r²SCAN run on W3Si2 (space group P4/mbm) finished: lattice constant a = 6.563 Å, cell length c = 3.314 Å, theoretical density = 14.14 g/cm^3, mean nearest-neighbour distance = 2.513 Å, smallest first-neighbour distance of tungsten = 2.529 Å, maximum distance from W to its first-shell neighbors = 2.561 Å
r²SCAN run on ZnPb4SeTe4 (space group Imm2, #44) finished: volume per atom = 41.6 Å^3/atom
PET-OMat-S (machine-learned potential) run on NbW6Al (space group R-3m, #166) (remark: without LO-TO splitting) finished: top zone-centre optical mode = 301 cm-1
r²SCAN run on CdPb3Se2Te2 (space group R3m, #160) finished: enthalpy of formation = -0.56 eV/atom
HSE run on Ca2Si3O8 (space group C2/m, #12), -0.5% biaxial strain in the (001) plane finished: theoretical Eg = 6.36 eV
PET-OMAD-S (machine-learned potential) run on NbSe (space group P63/mmc) finished: modulus of rigidity (Hill average) = 87.23 GPa, modulus of elasticity (Hill average) = 221.2 GPa, elastic tensor component C11 = 215.0 GPa, elastic tensor component C12 = 98.50 GPa, elastic tensor component C13 = 140.2 GPa, elastic tensor component C33 = 276.9 GPa
GGA-PBEsol run on SrCu2SiS4 (space group P-421m, #113) finished: volume per atom = 20.4 Å^3/atom
rev-vdW-DF2 run on VHf2SSe5 (space group Cm, #8) finished: mean Hf-site bond distance (CN = 6) = 2.634 Å
BLYP run on YO2 (space group P42/mnm, #136) finished: average DOS within approximately ±0.2 eV of the Fermi level = 1.869 states/eV per atom
r²SCAN run on Ta4Nb3 (space group P6/mmm, #191) finished: theoretical Eg = 0.00 eV
HSE run on Sr2In6Ge (space group P-3m1, #164) finished: compression modulus = 40 GPa
HSE run on Ni2Se3 (space group Cmcm, #63), on the lattice of Pd2Se3 finished: optical absorption threshold at 10 per micron = 1.923 eV, R(589 nm) = 43.72 %, real refractive index (589 nm) = 4.599, optical constant k at λ = 589 nm = 1.156, real refractive index (193 nm) = 1.907, optical constant k at λ = 193 nm = 1.471
MS0 run on CsAgAu2Se2 (space group C2/c, #15) (remark: doubtful: it includes the strain energy of another functional's geometry) finished: enthalpy of formation = -0.51 eV/atom
WC run on CoRuNi4Zn2C2 (space group I4/mmm, #139) finished: average DOS within approximately ±0.2 eV of the Fermi level = 0.537 states/eV per atom
mBEEF run on Al4B2N4AsP (space group Cm), on the lattice of Ga4B2N4AsP finished: hole effective mass (harmonic mean over directions) = 0.434 mₑ
B1WC run on FeOCl (space group P2/c, #13) (remark: doubtful) finished: theoretical Eg = 2.23 eV; vs expt.: FeOCl (Pmmn): band gap 1.9 eV
r2SCAN+rVV10 run on PtSe2 (space group R-3m) finished: volume per atom = 22.7 Å^3/atom; vs expt.: PtSe2 (P-3m1): volume 20.18 Å³/atom (diffraction)
HSE run on ZnSiO3 (space group R3c, #161) finished: theoretical minimum direct energy gap = 5.790 eV, hole effective mass (harmonic mean over directions) = 2.073 mₑ
AM05 run on CuNbO3 (space group C2/m, #12), +1.5% uniaxial strain along [100] finished: theoretical minimum direct energy gap = 1.310 eV; vs expt.: unstrained CuNbO3 (C2/m): smallest direct gap 2.09 eV (powder, diffuse reflectance)
GGA-PBEsol run on Ni2AgPb (space group I4/mmm, #139) finished: theoretical density = 12.10 g/cm^3, mean nearest-neighbour distance = 2.681 Å, lattice constant a = 4.385 Å, cell length c = 6.174 Å, shortest distance between lead and a neighbouring atom = 2.681 Å
LDA run on CrRu3 (space group Pm-3m, #221), +2.4% uniaxial strain along [001], other dimensions held finished: average DOS within approximately ±0.2 eV of the Fermi level = 1.117 states/eV per atom, average Fermi velocity = 4.205 10⁵ m/s
LDA run on rutile-type IrO2 finished: enthalpy of formation = -1.20 eV/atom; vs expt.: formation enthalpy -241.5 kJ/mol, or -0.8343 eV/atom (298 K)
optPBE-vdW run on CoPt3 (space group Cmmm, #65) (remark: doubtful) finished: magnetocrystalline anisotropy energy (positive for an easy axis) = 0.060 meV atom⁻¹, magneto-crystalline anisotropy energy (MAE) per volume (positive values favour an easy axis) = 0.681 MJ/m³; vs expt.: Co0.25Pt0.75 (alloy, disordered fcc, Fm-3m): magnetic anisotropy constant 0.25 MJ/m³ (perpendicular anisotropy energy, (111)-textured 200 Å-class film grown at 200 °C on Pt underlayer)
DD-PBE0 run on Ag3TlZrS4 (space group P-43m, #215), -1% biaxial strain in the (001) plane finished: theoretical Eg = 3.05 eV
rev-vdW-DF2 run on Ti2ZrSeTe5 (space group P3m1, #156) finished: volume per atom = 26.7 Å^3/atom
GGA-PBEsol run on Cs2CrClBr5 (space group I4mm, #107), spins alternating (101) planes finished: maximum local spin moment = 2.204 μB, total energy with respect to the ferromagnetically initialized calculation = 12.31 meV per Cr atom
MS0 run on Ni2AgSb (space group P4/mmm, #123) finished: volume per atom = 14.3 Å^3/atom
rev-vdW-DF2 run on Mn2PtPdNi2 (space group P4/mmm) finished: volume per atom = 13.2 Å^3/atom
GGA-PBEsol run on Pt2Si (space group I4/mmm), -1% uniaxial strain along [110] finished: average DOS within approximately ±0.2 eV of the Fermi level = 0.242 states/eV per atom, average Fermi velocity = 10.83 10⁵ m/s, strain energy per atom = 1.780 meV atom⁻¹, σ_uniaxial (tensile > 0) = -3.796 GPa
HSE run on K2Li2HfSe4 (space group C2/m, #12) finished: theoretical Eg = 1.90 eV
r²SCAN run on AuAgPdSn (space group Ama2, #40), on the lattice of AuCuPdSn finished: average DOS within approximately ±0.2 eV of the Fermi level = 0.341 states/eV per atom
r²SCAN run on LiNaAl2Se4 (space group I-42m, #121), on the lattice of LiAgAl2Se4 finished: average electron effective mass = 0.24 mₑ